Calculated properties

[DFT-PBEsol] Li4Co [I4/m, tetragonal]: calculated band gap = 0.00 eV
[hybrid DFT (HSE06)] ordered ZnS0.4Se0.6 [Imm2, orthorhombic]: calculated band gap = 2.67 eV; vs experimental value: ZnS0.4Se0.6 (alloy, F-43m): band gap 2.83 eV (film, optical transmittance)
[HISS] Cr7Ge [Pm-3, cubic], under biaxial strain of +1% in the (001) plane: calculated band gap = 0.00 eV
[evGW@r2SCAN] PbZnSe2 [Pmn21, orthorhombic]: calculated band gap = 1.97 eV
[AM05] Mn2Fe3 [Fmmm, orthorhombic]: calculated band gap = 0.00 eV
[DFT (r2SCAN)] PbBi2O4 [R-3m, rhombohedral]: calculated band gap = 2.15 eV
[rVV10] Hf2SnS3Se3 [P3m1], +3% biaxial strain in the (0001) plane: calculated band gap = 0.37 eV
[hybrid DFT (HSE06)] Na2YAgIBr5 [P1, triclinic]: calculated band gap = 4.44 eV
[N12] Bi3InS6 [R3m, rhombohedral]: calculated band gap = 1.07 eV
[hybrid DFT (HSE06)] Sr4GeTeI2 [P2/m, monoclinic], ε_[100] = +3%, uniaxial: calculated band gap = 0.70 eV
[DFT (LDA)] CaTi2Ir2 [I4/mmm, tetragonal]: calculated band gap = 0.00 eV
[hybrid DFT (HSE06)] Mg2CoZn2Cu [C2/m, monoclinic]: calculated band gap = 0.00 eV
[hybrid DFT (HSE06)] Tl2PdHgF6 [C2/m]: calculated band gap = 2.98 eV
[rMGGAC] r-BN [R3m, rhombohedral], ε_[11-20] = -1.5%, uniaxial: calculated band gap = 5.01 eV; vs experimental value: unstrained BN (3-layer polytype, R3m): optical gap 5.95 eV (8 K, micro-photoluminescence)
[HISS+SOC] NbMo2CN2 [Amm2]: calculated band gap = 0.00 eV
[PBEsol+DMFT] CaRu2Ge2 [I4/mmm, tetragonal]: calculated band gap = 0.00 eV